* As₆Co₂₀Cs (Cm): DFT (r2SCAN) elongation of the Wulff shape 1.01, flatness of the crystal's equilibrium form 4.88, proportion of the equilibrium particle surface occupied by the dominant facet type 71 %, surface energy weighted by Wulff facet area fractions 0.50 J m⁻², formation energy ΔEf for a 5 nm crystallite 0.130 eV/atom, sphericity Ψ of the equilibrium particle shape 0.62
* HfTi3C3N (R3m), (01-18) surface: RPBE adsorption energy of intact NH₃ (RPBE) -0.67 eV
* SnTe (Pnma): DFT (r2SCAN) shear modulus G 12 GPa, Young's modulus 31 GPa; vs experiment: SnTe (Fm-3m): shear modulus = 20.8 GPa (isotropic average of measured elastic constants), Young's modulus = 51.2 GPa (ultrasonic pulse echo)
* Ti4Nb2CdB10O2 (P-6m2): DFT (r2SCAN) crystal density 5.56 g/cm^3, energy above the lowest-energy combination of other phases 66 meV atom⁻¹, cohesive energy Ec 6.52 eV/atom, DOS at EF 0.23 per eV per atom
* CaMg₂Te₃ (P6₃/mmc): derived from a search for surface states (r2SCAN+rVV10) (remark: may differ on a face or cut of like energy) bulk bandgap retention at the surface with a semilocal functional 85 %
* CuO₆V₂ (Pbam): r2SCAN+U+rVV10 shear modulus G 27 GPa, Young's modulus 68 GPa
* AlBaLaO₆Ti (P4mm): DFT (r2SCAN) crystal density 6.26 g/cm^3, energy above the lowest-energy combination of other phases 32 meV atom⁻¹, cohesive energy Ec 6.60 eV/atom
* Ca₂O₁₆RbTh₂Ti₄V (P2₁/c): DFT (r2SCAN) surface energy weighted by Wulff facet area fractions 0.62 J m⁻², proportion of the equilibrium particle surface occupied by the dominant facet type 65 %, flatness of the crystal's equilibrium form 3.57, elongation of the Wulff shape 1.02, sphericity Ψ of the equilibrium particle shape 0.70, formation energy ΔEf for a 5 nm crystallite -3.316 eV/atom
* Ag16Mg7PdSi8Se32 (Cm): HSEsol formation energy from the elements -0.56 eV/atom
* (001)-oriented HfSZr₂ surface (P4₂/n): DFT (r2SCAN) surface energy per unit area 1.58 J m⁻²
* (102)-oriented chalcopyrite MgN₂Si surface: DFT (r2SCAN) surface energy per unit area 2.38 J m⁻²
* Co₂Nd₂O₁₂Si₃Sr (I4₁/acd): r2SCAN+U formation energy from the elements -3.02 eV/atom